Computed values

At the PBEsol level, Sc3Y2AlN6 (No. 12) shows an E_f of -1.78 eV per atom.
According to rev-vdW-DF2, palladium diselenide (No. 194) has an E_f of -0.05 eV per atom.
At the r2SCAN level, ordered Zr0.5Hf0.5O2 (No. 115) shows an E_f of -3.83 eV per atom.
At the PBE level, Sn5Ge4Pb (No. 160) shows an E_f of 0.10 eV per atom.
According to PBE, V2NiP3 (No. 12) has an E_f of -0.68 eV per atom.
At the r2SCAN level, AlB5N6 (No. 157) (remark: doubtful: it includes the strain energy of another functional's geometry) shows an E_f of -1.26 eV per atom.
According to MACE-MPA-0 (machine-learned potential), Bh-ordered CoPt has an E_f of -0.04 eV per atom. Experimentally, CoPt (P4/mmm) has a formation enthalpy of -25 kJ/mol (thermochemical compilation).
According to SevenNet-l3i5 (machine-learned potential), LaGdCuO4 (No. 63) has an E_f of -2.64 eV per atom.
According to r2SCAN, Y3Sc2BN6 (No. 10) has an E_f of -1.26 eV per atom.
At the RPBE level, Ti2P (No. 189) shows an E_f of -1.05 eV per atom.
At the LDA level, Al2AsSb (R3m) shows an E_f of -0.28 eV per atom.
At the r2SCAN level, CuAu-ordered GaAlN2 (P-4m2) (remark: doubtful: it includes the strain energy of another functional's geometry) shows an E_f of -1.16 eV per atom.
According to WC, Cs3NbO8 (I-42m) (remark: doubtful: it includes the strain energy of another functional's geometry) has an E_f of -1.47 eV per atom.
At the PBEsol level, TaAsCl (No. 160) (remark: doubtful: it includes the strain energy of another functional's geometry) shows an E_f of -0.62 eV per atom.
According to SCAN, ZnHgSTe (No. 160) (remark: doubtful: it includes the strain energy of another functional's geometry) has an E_f of -0.37 eV per atom.
According to r2SCAN, Sn2SSe (Pmn21) (remark: doubtful: it includes the strain energy of another functional's geometry) has an E_f of -0.46 eV per atom.